First-principles data

Measurements on PbSbO2Cl (nadorite, Cmcm) find a density of 7.06 g/cm³ (single crystal, calculated from X-ray cell). Calculations on PbSbO2Cl [I4mm] with HSE06+D3 yield a calculated least direct gap of 3.09 eV, a calculated band gap with spin-orbit coupling of 2.56 eV, a density of 7.43 g/cm³ and an energy above competing phases of 62 meV/atom.
With HSE06, we obtain for triclinic HfCa₄N₄ [P1̄, No. 2] a calculated least direct gap of 2.27 eV, a calculated band gap with spin-orbit coupling of 2.14 eV, a density of 4.34 g/cm³ and an energy above competing phases of -13 meV/atom.
Calculations on rhombohedral NiPbF₆ [R3̄, No. 148] with HSE06 yield a calculated least direct gap of 2.93 eV and a calculated band gap with spin-orbit coupling of 2.93 eV.
Measurements on Cd0.2Zn0.8Se (alloy, zincblende, F-43m) find a band gap of 2.37 eV (film, 300 K, spectroscopic ellipsometry). Calculations on tetragonal Zn₄CdSe₅ [I4̄, No. 82] with HSEsol yield a calculated least direct gap of 2.12 eV, a calculated band gap with spin-orbit coupling of 1.98 eV, a density of 5.47 g/cm³ and an energy above competing phases of 5 meV/atom.
Calculations on monoclinic Y₂BaSi₃O₁₀ [P2₁/m, No. 11] with HSE06 yield a calculated least direct gap of 6.68 eV.
With HSE06, we obtain for orthorhombic CdLaRbTe₃ [Cmcm, No. 63] a calculated least direct gap of 2.40 eV and a calculated band gap with spin-orbit coupling of 2.12 eV.
Calculations on AgCdAlTe3 [Cm] with HSE06 yield a calculated least direct gap of 1.30 eV, a density of 5.39 g/cm³ and an energy above competing phases of 21 meV/atom.
With r2SCANh, we obtain for rhombohedral Sr₂NH [R3̄m, No. 166] a calculated least direct gap of 2.72 eV, a calculated band gap with spin-orbit coupling of 2.72 eV, a density of 4.00 g/cm³ and an energy above competing phases of -33 meV/atom.
With HSE06, we obtain for zircon-type CeSiO₄ a calculated least direct gap of 3.23 eV.
Calculations on tetragonal AlGaCu₂Se₄ [I4̄, No. 82] with HSE06 yield a calculated least direct gap of 1.83 eV.
Calculations on LiSmTe2 [R-3m] with HSE06 (remark: 4f levels left out) yield a calculated least direct gap of 2.68 eV and a calculated band gap with spin-orbit coupling of 1.12 eV.
With HSE06, we obtain for orthorhombic SnCrAgSe₂S₂ [Imm2, No. 44] a calculated least direct gap of 0.83 eV.
With HSE06, we obtain for orthorhombic Sn₂Ca₃O₇ [Cmc2₁, No. 36] a calculated least direct gap of 4.52 eV, a calculated band gap with spin-orbit coupling of 4.50 eV, a density of 5.00 g/cm³ and an energy above competing phases of 22 meV/atom.
Calculations on NaNb2O4(AsO4) [P21/c] with HSE06 yield a calculated least direct gap of 4.47 eV and a calculated band gap with spin-orbit coupling of 4.45 eV.
With HSE06, we obtain for orthorhombic InRbBr₄ [Pnna, No. 52] a calculated least direct gap of 4.31 eV, a density of 3.45 g/cm³ and an energy above competing phases of -32 meV/atom.
With HSE06, we obtain for monoclinic Ba₂GeTe₂Se₂ [P2₁/m, No. 11] a calculated least direct gap of 1.57 eV.